Relaxed structures from a DFT study of interstitial Mn in Ga2O3 (R-3c)

They can include metastable forms and reference structures, such as a clean host or a free molecule. Learned potentials proposed many of the starting structures, and made any amorphous part.

A periodic cell (Ga32MnO48, charge +6, atomic moments summing to 1.1 μB), relaxed in r2SCAN with forces of up to 0.20 eV/Å left:
81
Lattice="-4.9855 -8.6352 0 -9.971 0 0 -4.9855 -2.8784 -8.9624" pbc="T T T"
Ga -14.943 -8.692 -8.616
Ga -9.917 -8.609 -8.624
Ga -12.497 -4.294 -8.625
O -11.73 -8.677 -7.911
O -14.095 -7.089 -7.914
O -11.539 -5.834 -7.916
O -13.909 -10.131 -7.771
O -8.953 -10.026 -7.837
O -16.654 -8.812 -7.836
O -9.192 -6.992 -7.771
O -6.614 -5.68 -7.775
O -14.261 -4.477 -7.779
O -9.069 -4.379 -7.774
O -6.719 -2.9 -7.774
O -11.76 -2.748 -7.836
Ga -7.437 -7.296 -7.076
Ga -10.069 -2.866 -7.082
Ga -4.905 -2.804 -7.08
Ga -12.452 -7.2 -6.804
Ga -7.469 -4.323 -6.598
Ga -17.44 -10.076 -6.405
Ga -12.476 -10.033 -6.359
Ga -14.89 -5.754 -6.361
Ga -9.985 -5.805 -6.359
O -10.715 -10.229 -5.651
O -15.936 -7.181 -5.651
O -10.694 -4.183 -5.651
O -15.659 -10.219 -5.627
O -8.229 -8.465 -5.622
O -13.464 -2.911 -5.625
O -13.205 -8.504 -5.547
O -10.947 -7.201 -5.544
O -13.201 -5.896 -5.545
O -8.224 -5.682 -5.439
O -5.91 -4.293 -5.447
O -8.258 -2.986 -5.431
Ga -9.977 -8.65 -4.769
Ga -14.942 -8.612 -4.767
Ga -12.43 -4.331 -4.768
Ga -7.496 -7.256 -4.222
Ga -4.906 -2.872 -4.231
Ga -10.005 -2.817 -4.233
Mn -7.472 -4.301 -4.084
Ga -12.446 -7.197 -4.042
O -6.461 -8.632 -3.415
O -9.201 -7.298 -3.37
O -4.018 -4.33 -3.372
O -11.701 -3.031 -3.413
O -9.181 -1.325 -3.372
O -4.231 -1.293 -3.412
O -11.471 -8.675 -3.328
O -14.213 -7.308 -3.326
O -6.729 -5.686 -3.323
O -11.662 -5.612 -3.326
O -9.011 -4.262 -3.305
O -6.639 -3.018 -3.288
Ga -2.478 -1.443 -2.726
Ga -4.954 -5.731 -2.457
Ga -7.496 -1.435 -2.459
Ga -9.955 -5.799 -2.444
Ga -9.983 -8.659 -1.956
Ga -14.949 -8.611 -1.956
Ga -12.428 -4.338 -1.956
O -8.214 -8.746 -1.208
O -3.267 -2.761 -1.209
O -10.925 -1.466 -1.207
O -13.232 -8.785 -1.093
O -10.696 -7.09 -1.085
O -5.748 -7.081 -1.077
O -8.459 -5.802 -1.074
O -13.433 -5.736 -1.089
O -5.693 -4.452 -1.069
O -10.713 -4.441 -1.08
O -8.252 -2.735 -1.086
O -5.943 -1.449 -1.07
Ga -7.467 -4.326 -0.563
Ga -12.458 -7.201 -0.32
Ga -7.476 -7.249 -0.295
Ga -9.996 -2.855 -0.301
Ga -4.935 -2.868 -0.302
Ga -2.484 -1.447 -0.088

A periodic cell (Ga32MnO48, charge +4, atomic moments summing to 2.9 μB), relaxed in r2SCAN with forces of up to 0.34 eV/Å left:
81
Lattice="-4.9855 -8.6352 0 -9.971 0 0 -4.9855 -2.8784 -8.9624" pbc="T T T"
Ga -7.488 -4.288 -8.698
Ga -9.897 -8.677 -8.639
Ga -15.075 -8.646 -8.636
Ga -12.45 -4.18 -8.636
O -8.974 -10.095 -7.867
O -13.939 -10.002 -7.919
O -16.76 -8.731 -7.864
O -11.708 -8.569 -7.896
O -14.074 -7.128 -7.898
O -9.283 -7.018 -7.915
O -11.637 -5.803 -7.895
O -6.482 -5.743 -7.876
O -14.195 -4.479 -7.917
O -9.248 -4.43 -7.875
O -11.686 -2.671 -7.864
O -6.731 -2.69 -7.876
Ga -7.513 -7.169 -7.065
Ga -4.98 -2.868 -7.065
Ga -9.969 -2.827 -7.067
Ga -12.471 -7.167 -6.594
Ga -12.471 -10.057 -6.45
Ga -14.974 -5.724 -6.452
Ga -17.459 -10.045 -6.421
Ga -9.97 -5.723 -6.449
O -10.737 -10.154 -5.655
O -15.926 -7.177 -5.655
O -8.234 -5.889 -5.68
O -10.754 -4.175 -5.656
O -5.727 -4.137 -5.681
O -8.496 -2.843 -5.681
O -15.704 -10.164 -5.644
O -8.262 -8.471 -5.64
O -13.447 -2.87 -5.642
O -13.2 -8.538 -5.521
O -10.924 -7.113 -5.515
O -13.293 -5.854 -5.519
Ga -7.485 -4.291 -5.098
Ga -14.979 -8.608 -4.778
Ga -9.97 -8.62 -4.775
Ga -12.464 -4.276 -4.775
Ga -7.503 -7.203 -4.254
Ga -10.001 -2.817 -4.257
Ga -4.952 -2.847 -4.256
Ga -12.47 -7.165 -3.995
O -6.68 -5.563 -3.498
O -8.987 -4.344 -3.498
O -6.78 -2.954 -3.496
O -6.505 -8.588 -3.385
O -9.19 -7.279 -3.35
O -4.039 -4.27 -3.352
O -11.696 -2.987 -3.383
O -9.225 -1.314 -3.353
O -4.254 -1.289 -3.384
O -11.465 -8.61 -3.335
O -14.222 -7.319 -3.335
O -11.724 -5.572 -3.332
Ga -9.996 -5.749 -2.554
Ga -4.96 -5.737 -2.557
Ga -7.496 -1.38 -2.555
Ga -2.501 -1.411 -2.594
Mn -7.481 -4.288 -2.453
Ga -14.976 -8.6 -1.961
Ga -9.982 -8.621 -1.96
Ga -12.456 -4.283 -1.96
O -8.26 -8.769 -1.152
O -8.279 -5.635 -1.246
O -5.919 -4.308 -1.242
O -8.253 -2.927 -1.243
O -3.221 -2.722 -1.151
O -13.23 -8.775 -1.128
O -10.706 -7.024 -1.129
O -5.746 -6.988 -1.122
O -13.481 -5.708 -1.129
O -10.688 -4.449 -1.12
O -10.979 -1.379 -1.15
O -6.021 -1.435 -1.119
Ga -7.484 -7.252 -0.369
Ga -10.053 -2.809 -0.369
Ga -4.923 -2.806 -0.368
Ga -12.475 -7.169 -0.328
Ga -7.488 -4.289 -0.054

A periodic cell (Ga32MnO48, charge +4, atomic moments summing to 2.9 μB), relaxed in r2SCAN with forces of up to 0.30 eV/Å left:
81
Lattice="-4.9855 -8.6352 0 -9.971 0 0 -4.9855 -2.8784 -8.9624" pbc="T T T"
Ga -14.935 -8.659 -8.614
Ga -9.947 -8.618 -8.612
Ga -12.474 -4.319 -8.609
O -13.92 -10.119 -7.764
O -8.952 -10.026 -7.816
O -16.65 -8.813 -7.815
O -11.694 -8.795 -7.804
O -14.213 -7.056 -7.804
O -9.192 -7.009 -7.76
O -11.446 -5.745 -7.802
O -6.632 -5.687 -7.784
O -14.247 -4.468 -7.761
O -9.064 -4.359 -7.787
O -6.701 -2.915 -7.786
O -11.752 -2.752 -7.813
Ga -7.447 -7.31 -7.04
Ga -12.451 -7.2 -6.983
Ga -10.064 -2.845 -7.038
Ga -4.889 -2.807 -7.044
Ga -7.467 -4.32 -6.668
Ga -17.437 -10.077 -6.387
Ga -12.448 -9.993 -6.353
Ga -14.873 -5.806 -6.351
Ga -10.035 -5.803 -6.347
O -10.712 -10.262 -5.597
O -15.669 -10.22 -5.588
O -13.228 -8.481 -5.568
O -8.227 -8.476 -5.587
O -15.973 -7.175 -5.595
O -10.959 -7.233 -5.564
O -13.171 -5.893 -5.567
O -10.672 -4.165 -5.596
O -13.461 -2.903 -5.588
O -8.234 -5.687 -5.479
O -5.904 -4.306 -5.479
O -8.267 -2.973 -5.482
Ga -14.946 -8.621 -4.756
Ga -9.973 -8.65 -4.755
Ga -12.438 -4.329 -4.757
Mn -7.468 -4.32 -4.272
Ga -7.478 -7.228 -4.162
Ga -9.981 -2.855 -4.161
Ga -4.943 -2.877 -4.163
Ga -12.454 -7.2 -4.123
O -6.46 -8.633 -3.382
O -9.207 -7.291 -3.365
O -4.022 -4.341 -3.367
O -11.706 -3.034 -3.383
O -9.173 -1.325 -3.365
O -4.235 -1.292 -3.382
O -11.473 -8.657 -3.333
O -14.204 -7.318 -3.331
O -11.681 -5.621 -3.333
O -6.765 -5.65 -3.223
O -8.972 -4.262 -3.223
O -6.667 -3.046 -3.225
Ga -2.481 -1.442 -2.719
Ga -9.983 -5.79 -2.461
Ga -4.934 -5.763 -2.462
Ga -7.485 -1.406 -2.461
Ga -14.935 -8.626 -1.941
Ga -9.977 -8.637 -1.942
Ga -12.445 -4.336 -1.944
Ga -7.467 -4.32 -1.626
O -8.194 -8.712 -1.2
O -3.304 -2.761 -1.199
O -10.901 -1.498 -1.197
O -13.227 -8.778 -1.073
O -10.702 -7.083 -1.077
O -5.735 -7.093 -1.063
O -13.43 -5.74 -1.075
O -10.731 -4.436 -1.065
O -5.934 -1.434 -1.062
O -8.477 -5.768 -1.038
O -5.708 -4.473 -1.039
O -8.211 -2.722 -1.037
Ga -12.453 -7.2 -0.298
Ga -7.467 -7.191 -0.265
Ga -9.946 -2.888 -0.265
Ga -4.984 -2.888 -0.264
Ga -2.481 -1.445 -0.126

A periodic cell (Ga76MnO114, charge +3, atomic moments summing to 1.9 μB), relaxed in r2SCAN:
191
Lattice="7.4783 10.0743 4.4812 12.4638 -1.4392 -4.4812 -4.9855 11.5135 -4.4812" pbc="T T T"
O 8.241 8.499 -7.837
O 5.747 10.233 -7.841
O 8.467 11.498 -7.839
Ga 7.487 10.067 -7.005
Ga 7.468 7.205 -6.435
Ga 4.96 11.454 -6.388
Ga 9.976 11.516 -6.426
O 6.488 5.771 -5.605
O 11.449 5.755 -5.603
O 9.209 7.037 -5.602
O 4.231 7.058 -5.597
O 1.737 8.761 -5.603
O 6.715 8.773 -5.604
O 11.697 8.763 -5.605
O 3.992 10.044 -5.593
O 8.979 10.08 -5.603
O 1.742 11.382 -5.615
O 6.711 11.415 -5.63
O 11.707 11.383 -5.61
O 9.213 13.088 -5.613
O 11.484 14.394 -5.602
O 9.246 15.706 -5.592
O 9.196 4.301 -5.549
O 4.25 13.027 -5.524
O 6.535 14.435 -5.522
Ga 7.39 4.334 -4.787
Ga 12.522 4.384 -4.784
Ga 0.004 8.645 -4.785
Ga 4.982 8.618 -4.763
Ga 9.965 8.653 -4.784
Ga 2.471 12.938 -4.756
Ga 7.5 12.938 -4.752
Ga 12.455 12.954 -4.785
Ga 9.987 17.279 -4.765
Mn 9.971 2.879 -4.48
Ga 12.55 1.421 -4.175
Ga 4.965 5.761 -4.18
Ga 9.943 5.841 -4.174
Ga -2.493 10.093 -4.2
Ga 2.486 10.065 -4.18
Ga 7.476 10.061 -4.183
Ga 12.449 10.069 -4.199
Ga 9.98 14.393 -4.178
Ga 12.472 18.691 -4.18
Ga 4.986 14.389 -3.98
O 8.493 0.002 -3.359
O 10.746 1.456 -3.412
O 8.351 2.919 -3.414
O 13.2 3.036 -3.358
O 5.988 4.299 -3.36
O 10.815 4.261 -3.413
O 3.237 5.622 -3.358
O 8.219 5.597 -3.359
O 13.192 5.618 -3.358
O 5.738 7.314 -3.357
O 10.736 7.341 -3.357
O 3.473 8.634 -3.353
O 8.46 8.618 -3.375
O 13.449 8.646 -3.357
O -1.501 8.665 -3.371
O 0.754 9.949 -3.362
O 5.741 9.935 -3.368
O 10.721 9.939 -3.367
O 3.237 11.636 -3.357
O 8.233 11.633 -3.367
O 13.189 11.641 -3.371
O -1.739 11.652 -3.366
O 0.973 12.958 -3.369
O 10.949 12.951 -3.362
O -1.752 14.27 -3.375
O 8.245 14.254 -3.355
O 13.222 14.258 -3.35
O 10.728 15.963 -3.353
O 8.467 17.274 -3.369
O 13.455 17.264 -3.359
O 10.739 18.583 -3.359
O 0.75 7.329 -3.349
O 5.977 12.934 -3.331
O 3.228 14.261 -3.332
O 15.724 15.93 -3.332
O 5.751 15.977 -3.331
Ga -2.467 7.254 -2.573
Ga 14.892 11.507 -2.573
Ga 4.973 2.876 -2.525
Ga 14.968 2.881 -2.53
Ga 2.492 7.204 -2.535
Ga 7.47 7.205 -2.53
Ga 12.467 7.21 -2.525
Ga -0.007 11.514 -2.542
Ga 4.975 11.482 -2.541
Ga 9.975 11.507 -2.544
Ga 7.509 15.837 -2.54
Ga 12.457 15.828 -2.537
Ga 2.471 15.854 -2.543
Ga 9.967 20.136 -2.531
Ga 9.97 2.879 -2.139
Ga 2.504 4.323 -1.952
Ga 0.003 8.649 -1.954
Ga 14.954 8.625 -1.953
Ga 12.451 12.951 -1.954
Ga 4.986 -0.007 -1.945
Ga 12.526 4.323 -1.907
Ga 7.441 4.369 -1.908
Ga 4.981 8.625 -1.938
Ga 9.965 8.639 -1.944
Ga 2.463 12.945 -1.941
Ga 7.498 12.928 -1.938
Ga -0.006 17.277 -1.936
Ga 4.996 17.3 -1.939
Ga 9.98 17.27 -1.94
O 4.221 12.805 -1.15
O 3.994 15.848 -1.15
O 4.241 1.575 -1.123
O 1.49 2.898 -1.12
O 6.53 2.872 -1.149
O 4.24 4.19 -1.124
O -0.873 4.277 -1.067
O 1.753 5.888 -1.123
O 6.702 5.911 -1.111
O 11.686 5.86 -1.15
O 16.7 5.894 -1.116
O 3.995 7.198 -1.114
O 8.987 7.191 -1.132
O 13.971 7.187 -1.124
O 1.722 8.498 -1.106
O 6.719 8.505 -1.121
O 11.707 8.493 -1.122
O 16.686 8.491 -1.124
O 4.221 10.198 -1.114
O 9.217 10.204 -1.129
O 14.227 10.214 -1.121
O 1.505 11.51 -1.113
O 6.497 11.498 -1.125
O 11.49 11.507 -1.125
O 16.604 11.571 -1.067
O 9.223 12.819 -1.114
O 14.218 12.794 -1.123
O 1.725 14.528 -1.127
O 6.742 14.522 -1.149
O 11.721 14.514 -1.107
O 8.999 15.826 -1.113
O 6.734 17.147 -1.125
O 1.737 17.151 -1.114
O 4.23 18.849 -1.114
O 6.496 20.151 -1.13
O 9.157 4.198 -1.042
Ga 4.985 14.393 -0.5
Ga 2.512 1.435 -0.302
Ga 4.971 5.767 -0.281
Ga 9.971 5.781 -0.272
Ga 17.477 9.991 -0.305
Ga 2.482 10.071 -0.296
Ga 7.484 10.065 -0.303
Ga 12.449 10.06 -0.304
Ga 9.98 14.386 -0.296
Ga 2.496 18.722 -0.296
Ga 4.975 2.886 0.297
Ga 2.504 7.211 0.303
Ga 7.473 7.203 0.302
Ga 12.474 7.199 0.298
Ga 14.897 11.448 0.307
Ga 4.987 11.489 0.271
Ga 9.985 11.506 0.282
Ga 2.47 15.845 0.27
Ga 7.501 15.845 0.274
O 5.799 13.073 1.042
O 3.435 14.348 1.042
O 5.722 15.757 1.043
O 5.733 4.452 1.113
O 3.465 5.766 1.125
O 8.459 5.77 1.125
O 5.74 7.066 1.129
O 10.734 7.071 1.113
O 3.249 8.778 1.123
O 8.237 8.764 1.119
O 13.233 8.773 1.105
O 5.971 10.08 1.131
O 10.96 10.074 1.114
O 3.271 11.41 1.15
O 8.253 11.361 1.11
O 13.201 11.385 1.123
O 10.716 13.083 1.124
O 8.426 14.399 1.15
Ga 4.993 8.633 1.944
Ga 9.974 8.645 1.937
Ga 7.516 12.903 1.909
Ga 4.984 14.393 2.14
Ga 7.486 10.068 2.527
O 6.499 8.652 3.374
O 9.217 9.956 3.356
O 6.737 11.675 3.358

A periodic cell (Ga76MnO114, charge +1, atomic moments summing to 3.8 μB), relaxed in r2SCAN:
191
Lattice="7.4783 10.0743 4.4812 12.4638 -1.4392 -4.4812 -4.9855 11.5135 -4.4812" pbc="T T T"
O 8.236 8.503 -7.841
O 5.742 10.173 -7.841
O 8.481 11.489 -7.841
Ga 7.483 10.068 -7.01
Ga 7.472 7.205 -6.43
Ga 4.988 11.477 -6.427
Ga 9.977 11.515 -6.426
O 9.158 4.495 -5.605
O 6.475 5.78 -5.602
O 11.477 5.766 -5.614
O 4.223 7.069 -5.602
O 9.214 7.095 -5.601
O 1.736 8.763 -5.602
O 6.72 8.769 -5.601
O 11.709 8.769 -5.603
O 4.002 10.064 -5.598
O 8.987 10.085 -5.598
O 1.737 11.382 -5.603
O 6.72 11.389 -5.598
O 11.71 11.384 -5.604
O 9.214 13.082 -5.602
O 11.485 14.392 -5.601
O 9.225 15.702 -5.599
O 4.245 13.039 -5.53
O 6.524 14.426 -5.529
Ga 7.4 4.342 -4.781
Ga 12.524 4.372 -4.782
Ga 0.001 8.642 -4.779
Ga 4.983 8.631 -4.773
Ga 9.975 8.665 -4.776
Ga 2.473 12.943 -4.762
Ga 7.495 12.939 -4.759
Ga 12.462 12.953 -4.779
Ga 9.976 17.271 -4.776
Mn 9.971 2.879 -4.47
Ga 12.541 1.412 -4.181
Ga 4.96 5.774 -4.186
Ga 9.957 5.836 -4.18
Ga -2.494 10.08 -4.19
Ga 2.49 10.07 -4.186
Ga 7.476 10.068 -4.183
Ga 12.461 10.075 -4.189
Ga 9.977 14.392 -4.185
Ga 12.46 18.679 -4.185
Ga 4.986 14.393 -4.028
O 8.465 -0.007 -3.35
O 10.786 1.254 -3.358
O 8.155 2.983 -3.356
O 13.221 3.017 -3.35
O 5.938 4.332 -3.36
O 10.971 4.395 -3.361
O 3.237 5.631 -3.362
O 13.245 5.643 -3.359
O 0.755 7.328 -3.361
O 5.739 7.327 -3.359
O 10.737 7.358 -3.359
O -1.509 8.647 -3.366
O 3.474 8.636 -3.359
O 8.458 8.635 -3.36
O 13.447 8.639 -3.36
O 0.757 9.947 -3.364
O 5.741 9.941 -3.363
O 10.728 9.953 -3.36
O -1.73 11.64 -3.361
O 3.237 11.64 -3.356
O 8.236 11.638 -3.359
O 13.212 11.642 -3.365
O 0.976 12.953 -3.36
O 10.952 12.952 -3.364
O -1.737 14.263 -3.36
O 8.244 14.252 -3.354
O 13.221 14.262 -3.361
O 10.727 15.961 -3.36
O 15.715 15.958 -3.363
O 8.463 17.27 -3.364
O 13.448 17.259 -3.363
O 10.726 18.576 -3.36
O 8.226 5.624 -3.35
O 5.974 12.938 -3.336
O 3.233 14.262 -3.337
O 5.751 15.976 -3.335
Ga 4.975 2.878 -2.53
Ga 14.965 2.88 -2.53
Ga -2.495 7.234 -2.535
Ga 2.493 7.204 -2.535
Ga 7.473 7.202 -2.53
Ga 12.468 7.205 -2.529
Ga -0.001 11.51 -2.536
Ga 4.976 11.49 -2.541
Ga 9.975 11.515 -2.536
Ga 14.929 11.496 -2.534
Ga 2.477 15.85 -2.543
Ga 7.504 15.832 -2.539
Ga 12.458 15.827 -2.535
Ga 9.967 20.139 -2.531
Ga 9.968 2.876 -2.195
Ga 0.005 8.646 -1.954
Ga 12.455 12.951 -1.954
Ga 4.985 -0.006 -1.944
Ga 2.5 4.32 -1.949
Ga 7.445 4.332 -1.946
Ga 12.493 4.337 -1.946
Ga 4.988 8.631 -1.945
Ga 9.965 8.64 -1.944
Ga 14.953 8.629 -1.949
Ga 2.47 12.948 -1.942
Ga 7.492 12.933 -1.938
Ga -0.004 17.27 -1.946
Ga 4.996 17.293 -1.94
Ga 9.973 17.272 -1.947
O 4.24 1.566 -1.118
O 1.536 2.864 -1.12
O 6.502 2.877 -1.117
O -0.687 4.213 -1.127
O 4.232 4.186 -1.12
O 1.767 5.894 -1.12
O 6.714 5.893 -1.117
O 11.704 5.881 -1.118
O 16.694 5.879 -1.121
O 4.01 7.199 -1.12
O 8.989 7.195 -1.121
O 13.973 7.194 -1.12
O 1.736 8.507 -1.12
O 6.722 8.505 -1.12
O 11.7 8.496 -1.117
O 16.684 8.474 -1.121
O 4.226 10.2 -1.12
O 9.215 10.205 -1.122
O 14.175 10.189 -1.12
O 16.455 11.443 -1.121
O 1.51 11.512 -1.118
O 6.494 11.501 -1.126
O 11.48 11.513 -1.122
O 4.222 12.809 -1.145
O 9.218 12.821 -1.118
O 14.197 12.813 -1.132
O 1.729 14.53 -1.127
O 6.738 14.521 -1.143
O 11.706 14.52 -1.121
O 3.997 15.846 -1.145
O 8.996 15.83 -1.12
O 1.735 17.146 -1.122
O 6.735 17.144 -1.126
O 4.229 18.843 -1.119
O 6.495 20.15 -1.123
O 9.171 4.194 -1.047
Ga 4.985 14.393 -0.448
Ga 2.516 1.42 -0.296
Ga 4.981 5.758 -0.294
Ga 9.975 5.778 -0.279
Ga 17.465 9.994 -0.3
Ga 2.488 10.073 -0.295
Ga 7.481 10.07 -0.297
Ga 12.435 10.062 -0.296
Ga 9.974 14.388 -0.295
Ga 2.494 18.716 -0.296
Ga 4.98 2.882 0.298
Ga 2.52 7.208 0.297
Ga 7.475 7.198 0.295
Ga 12.47 7.196 0.298
Ga 4.983 11.494 0.279
Ga 9.975 11.513 0.293
Ga 14.893 11.459 0.301
Ga 2.477 15.846 0.278
Ga 7.498 15.841 0.281
O 5.737 4.45 1.118
O 3.476 5.757 1.122
O 8.463 5.768 1.126
O 5.741 7.065 1.121
O 10.731 7.071 1.121
O 3.256 8.775 1.119
O 8.233 8.764 1.118
O 13.22 8.765 1.12
O 5.966 10.075 1.119
O 10.944 10.071 1.12
O 3.254 11.39 1.12
O 8.241 11.377 1.115
O 13.186 11.377 1.121
O 5.783 13.079 1.051
O 10.722 13.084 1.122
O 3.448 14.36 1.051
O 8.453 14.393 1.119
O 5.726 15.744 1.052
Ga 4.991 8.632 1.944
Ga 9.966 8.64 1.944
Ga 7.508 12.937 1.945
Ga 4.986 14.396 2.204
Ga 7.482 10.068 2.526
O 6.731 11.645 3.348
O 6.498 8.636 3.36
O 9.215 9.943 3.358

A periodic cell (Ga76MnO114, charge +2, atomic moments summing to 4.8 μB), relaxed in r2SCAN:
191
Lattice="7.4783 10.0743 4.4812 12.4638 -1.4392 -4.4812 -4.9855 11.5135 -4.4812" pbc="T T T"
O 8.235 8.504 -7.837
O 5.743 10.215 -7.847
O 8.471 11.49 -7.836
Ga 7.482 10.068 -7.004
Ga 7.473 7.207 -6.437
Ga 4.992 11.484 -6.414
Ga 9.977 11.512 -6.422
O 9.177 4.391 -5.666
O 11.46 5.742 -5.584
O 6.485 5.781 -5.607
O 4.228 7.066 -5.604
O 9.213 7.056 -5.597
O 1.738 8.766 -5.603
O 6.72 8.77 -5.606
O 11.705 8.758 -5.6
O 4.002 10.067 -5.61
O 8.987 10.076 -5.597
O 1.742 11.384 -5.612
O 6.722 11.395 -5.6
O 11.708 11.38 -5.6
O 9.211 13.085 -5.612
O 11.481 14.392 -5.602
O 9.224 15.701 -5.61
O 4.249 13.028 -5.499
O 6.535 14.436 -5.496
Ga 7.417 4.361 -4.798
Ga 12.53 4.352 -4.799
Ga 0.003 8.644 -4.777
Ga 4.982 8.63 -4.777
Ga 9.972 8.651 -4.777
Ga 2.47 12.938 -4.752
Ga 12.457 12.953 -4.777
Ga 9.978 17.271 -4.779
Ga 7.502 12.938 -4.75
Mn 9.971 2.877 -4.483
Ga 12.526 1.398 -4.165
Ga 4.971 5.765 -4.185
Ga 9.977 5.832 -4.164
Ga -2.493 10.082 -4.186
Ga 2.489 10.067 -4.187
Ga 7.479 10.064 -4.18
Ga 12.458 10.074 -4.186
Ga 9.98 14.392 -4.186
Ga 12.464 18.692 -4.185
Ga 4.987 14.391 -3.976
O 8.481 0.017 -3.381
O 13.194 3.021 -3.38
O 5.974 4.311 -3.366
O 3.246 5.626 -3.363
O 8.238 5.6 -3.379
O 13.209 5.625 -3.365
O 0.751 7.326 -3.351
O 5.746 7.32 -3.362
O 10.741 7.349 -3.354
O -1.509 8.644 -3.354
O 3.476 8.633 -3.363
O 8.462 8.625 -3.365
O 13.447 8.639 -3.355
O 0.755 9.944 -3.362
O 5.741 9.935 -3.369
O 10.727 9.947 -3.358
O -1.735 11.643 -3.358
O 3.23 11.634 -3.353
O 8.241 11.635 -3.36
O 13.212 11.643 -3.354
O 0.972 12.951 -3.361
O 10.955 12.953 -3.362
O 8.252 14.249 -3.351
O -1.747 14.264 -3.366
O 13.224 14.259 -3.351
O 10.729 15.965 -3.363
O 15.71 15.951 -3.362
O 8.467 17.273 -3.369
O 13.447 17.269 -3.364
O 10.73 18.587 -3.363
O 10.765 1.367 -3.297
O 8.263 2.949 -3.299
O 10.884 4.323 -3.298
O 5.98 12.933 -3.324
O 3.227 14.259 -3.325
O 5.752 15.981 -3.324
Ga -2.5 7.227 -2.551
Ga 4.976 2.88 -2.523
Ga 14.956 2.879 -2.535
Ga 2.495 7.202 -2.539
Ga 7.478 7.195 -2.534
Ga 12.468 7.206 -2.522
Ga -0.003 11.506 -2.535
Ga 4.974 11.481 -2.545
Ga 9.981 11.514 -2.534
Ga 14.934 11.494 -2.55
Ga 7.512 15.834 -2.543
Ga 12.458 15.83 -2.539
Ga 2.472 15.856 -2.547
Ga 9.972 20.148 -2.536
Ga 9.971 2.88 -2.117
Ga 2.502 4.319 -1.955
Ga 14.951 8.629 -1.956
Ga 4.983 -0.005 -1.939
Ga 7.449 4.327 -1.932
Ga 12.487 4.337 -1.932
Ga -0.002 8.637 -1.947
Ga 4.989 8.625 -1.946
Ga 9.967 8.641 -1.94
Ga 2.461 12.947 -1.937
Ga 7.499 12.925 -1.934
Ga 12.465 12.951 -1.947
Ga -0.01 17.27 -1.947
Ga 4.999 17.302 -1.935
Ga 9.977 17.277 -1.947
O -0.784 4.247 -1.184
O 16.536 11.508 -1.184
O 4.222 12.802 -1.157
O 6.745 14.523 -1.155
O 3.992 15.85 -1.157
O 4.232 1.57 -1.116
O 1.504 2.884 -1.115
O 6.507 2.872 -1.119
O 4.233 4.186 -1.124
O 1.762 5.886 -1.126
O 6.717 5.892 -1.128
O 11.697 5.88 -1.119
O 16.694 5.885 -1.123
O 4.004 7.197 -1.122
O 8.989 7.19 -1.131
O 13.973 7.194 -1.124
O 1.729 8.498 -1.115
O 6.723 8.502 -1.12
O 11.707 8.501 -1.116
O 16.679 8.482 -1.127
O 4.225 10.193 -1.12
O 9.219 10.206 -1.117
O 14.209 10.209 -1.115
O 1.505 11.509 -1.112
O 6.496 11.491 -1.129
O 11.491 11.515 -1.119
O 9.224 12.818 -1.111
O 14.227 12.812 -1.102
O 1.72 14.533 -1.131
O 11.718 14.518 -1.115
O 9.001 15.832 -1.119
O 1.73 17.148 -1.122
O 6.743 17.15 -1.129
O 4.228 18.849 -1.112
O 6.493 20.152 -1.118
O 9.157 4.199 -1.015
Ga 4.985 14.393 -0.503
Ga 2.507 1.429 -0.296
Ga 4.98 5.76 -0.297
Ga 9.973 5.784 -0.269
Ga 17.443 9.999 -0.318
Ga 2.486 10.068 -0.299
Ga 7.483 10.067 -0.295
Ga 12.448 10.066 -0.296
Ga 9.981 14.389 -0.298
Ga 2.49 18.719 -0.299
Ga 4.977 2.88 0.3
Ga 2.505 7.204 0.298
Ga 7.474 7.201 0.295
Ga 12.472 7.201 0.301
Ga 4.987 11.485 0.269
Ga 9.977 11.511 0.297
Ga 14.887 11.482 0.317
Ga 2.469 15.846 0.268
Ga 7.503 15.845 0.271
O 5.799 13.072 1.016
O 3.436 14.349 1.015
O 5.723 15.758 1.017
O 5.733 4.452 1.112
O 3.465 5.755 1.119
O 8.462 5.777 1.129
O 5.738 7.064 1.118
O 10.731 7.076 1.121
O 3.247 8.768 1.117
O 8.232 8.766 1.12
O 13.227 8.773 1.116
O 5.968 10.078 1.13
O 10.951 10.073 1.123
O 3.26 11.389 1.12
O 8.24 11.377 1.128
O 13.192 11.386 1.127
O 10.723 13.085 1.127
O 8.45 14.399 1.121
Ga 4.988 8.629 1.94
Ga 9.965 8.645 1.945
Ga 7.508 12.942 1.932
Ga 4.985 14.393 2.118
Ga 7.477 10.076 2.533
O 6.494 8.645 3.365
O 9.208 9.95 3.362
O 6.719 11.671 3.379
